DFT results

| crystal | symmetry | case | theory | remark | result | measured |
|---|---|---|---|---|---|---|
| K4Cl3F | Pm-3m | - | LAK | doubtful: it includes the strain energy of another functional's geometry | formation energy -2.41 eV per atom | - |
| WMoC | I41md | - | DFT-PBEsol | - | formation energy -0.10 eV per atom | - |
| rock-salt NaBr | Fm-3m, no. 225 | +2% (111) biaxial strain | PET-MAD-S 1.6 (machine-learned potential) | - | volume 26.9 Å³ per atom | unstrained NaBr (Fm-3m): volume 26.64 Å³/atom (diffraction) |
| BeZn2S2Se | P3m1 | +3% biaxial strain in the (0001) plane | rSCAN | - | calculated band gap 2.55 eV | - |
| HfGeO₄ | I4₁md, no. 109 | - | DFT-PBE | - | hole mass (harmonic mean over directions) 1.808 m_e; energy of mixing from GeO2 and HfO2 in the P42/mnm structure 83.25 meV/atom | - |
| Hf₂CN | P-6m2, no. 187 | - | SevenNet-l3i5 (machine-learned potential) | - | formation energy -1.28 eV per atom | - |
| zinc-blende ZnSe | F-43m, no. 216 | - | DFT-PBE | - | shear modulus (Hill average) 27.04 GPa; Young's modulus (Hill average) 70.00 GPa; elastic constant C11 79.52 GPa; elastic constant C12 45.32 GPa; elastic constant C44 36.77 GPa | shear modulus 28.5 GPa (polycrystal), Young's modulus 66 GPa (single crystal), C11 89.5 GPa (cubic, single crystal, 300 K, ultrasonic), C12 48.8 GPa (cubic, 293 K), C44 40.6 GPa (295 K, ultrasonic pulse echo) |
| NbTaCo₆ | P-6m2, no. 187 | - | DFT-PBEsol | - | resistivity at 300 K 11.8 μΩ cm | - |
| rock-salt NbC | - | - | PET-OMat-S (machine-learned potential) | - | volume 11.4 Å³ per atom | volume 11.16 Å³/atom (diffraction) |
| 3C-Ag | - | - | DFT-PBEsol | - | density of states within about 0.2 eV of the Fermi level 0.263 states/eV per atom; mean Fermi velocity 14.19 10⁵ m/s; Drude plasma energy (mean over directions) 9.193 eV; resistivity times mean free path, ρλ (mean over directions) 8.369 10⁻¹⁶ Ω m² | plasma energy 9.2 eV (Drude plasma energy) |
| InAs | P6₃mc, no. 186 | in the InSb lattice | DFT-HSE06 | - | calculated band gap 0.00 eV | unstrained InAs (F-43m): band gap 0.35 eV (bulk) |
| MgZnTe₂ | R3m, no. 160 | - | DFT-PBEsol | - | density 4.675 g/cm³; mean distance to the nearest neighbour 2.671 Å; lattice constant a 4.407 Å; lattice constant c 21.85 Å; mean distance from the Te site to its 4 nearest neighbours 2.711 Å | - |
| Ru2RhPt | I4/mmm | - | DFT-r2SCAN | - | bulk modulus 309 GPa | - |
| Hf₂TiN₃ | I4/mmm, no. 139 | - | DFT-PBEsol | - | lattice constant a 3.124 Å; lattice constant c 13.26 Å; density 11.47 g/cm³; mean distance to the nearest neighbour 2.167 Å | - |
| rock-salt ScP | Fm-3m, no. 225 | - | PET-OMAD-S (machine-learned potential) | - | longitudinal speed of sound in a polycrystal 7.162 km/s; transverse speed of sound in a polycrystal 4.150 km/s; elastic Debye temperature 522.7 K | - |
| B1 MgO | - | uniaxial strain ε = -0.8% along [001] | PET-OMAD-S (machine-learned potential) | - | volume 9.3 Å³ per atom | unstrained MgO (Fm-3m): volume 9.28 Å³/atom (77 K, diffraction) |
| ZnCSe₃ | R-3c, no. 167 | - | DFT-r2SCAN | - | calculated smallest direct gap 0.587 eV | - |
| CdZnTe₂ | P-4m2, no. 115 | - | DFT-HSE06 | - | calculated band gap 1.77 eV | - |
| BGa₂AlN₄ | P-42m, no. 111 | - | DFT-PBEsol | - | density 5.057 g/cm³; mean distance to the nearest neighbour 1.741 Å; lattice constant a 4.252 Å; lattice constant c 4.236 Å; mean distance from the B site to its 4 nearest neighbours 1.637 Å | - |
| AgNiSn₂ | P-3m1, no. 164 | - | DFT-r2SCAN | - | lowest optical phonon at the zone centre (negative if imaginary) 96.30 cm⁻¹ | - |
| α-Sn | - | +1.5% (001) biaxial strain | DFT-PBE | - | density of states within about 0.2 eV of the Fermi level 0.106 states/eV per atom; energy relative to the unstrained cell 2.679 meV/atom; mean in-plane stress, positive in tension 0.759 GPa | - |
| K₃BrO | Pm-3m, no. 221 | in the K₃AuO lattice | PBEsol+SOC | - | calculated band gap 0.89 eV | - |
| TaMoCN | P3m1, no. 156 | - | SevenNet-l3i5 (machine-learned potential) | - | volume 11.1 Å³ per atom | - |
| PbSn2 | Fm-3m | - | SCAN | - | volume 33.6 Å³ per atom | - |
| NiAs-type ScTe | P63/mmc | -1.2% uniaxial strain along [0001] | MACE-MPA-0 (machine-learned potential) | - | lowest optical phonon at the zone centre (negative if imaginary) 112.6 cm⁻¹ | - |
| anti-CdI2-type Ti₂O | - | - | DFT (LDA) | - | volume 11.6 Å³ per atom | - |
| Be | P6₃/mmc, no. 194 | external pressure of 2.5 GPa | DFT-PBEsol | - | density of states within about 0.2 eV of the Fermi level 0.058 states/eV per atom; Drude plasma energy (mean over directions) 5.718 eV; Drude plasma energy (in the basal plane) 6.130 eV; Drude plasma energy (along c) 4.789 eV; resistivity times mean free path, ρλ (mean over directions) 19.11 10⁻¹⁶ Ω m²; resistivity times mean free path, ρλ (in the basal plane) 16.99 10⁻¹⁶ Ω m² | - |
| BN | F-43m | at 10 GPa | HSE06@PBE | - | calculated band gap 5.90 eV | BN (cubic, F-43m) at ambient pressure: band gap 6.4 eV |
| TaRe₂ | P-3m1, no. 164 | - | DFT-PBEsol | - | lowest optical phonon at the zone centre (negative if imaginary) 128.3 cm⁻¹; resistivity from phonons at 300 K (in the basal plane) 13.00 μΩ cm; resistivity from phonons at 300 K (along c) 15.66 μΩ cm; electron-phonon coupling constant λ 0.806; electrons' mean free path at 300 K 4.823 nm | - |
| ZnO | F-43m, no. 216 | external pressure of 8 GPa | HSE06@PBE | - | calculated smallest direct gap 2.573 eV | ZnO (zinc blende, F-43m) at ambient pressure: band gap 3.27 eV |
| α-Li₂O | - | -1.2% (111) biaxial strain | DFT-PBEsol | - | energy relative to the unstrained cell 1.757 meV/atom; mean in-plane stress, positive in tension -2.347 GPa | - |
| Ti2CSn MAX phase | P63/mmc | - | DFT-PBEsol | - | resistivity at 300 K 13.4 μΩ cm | - |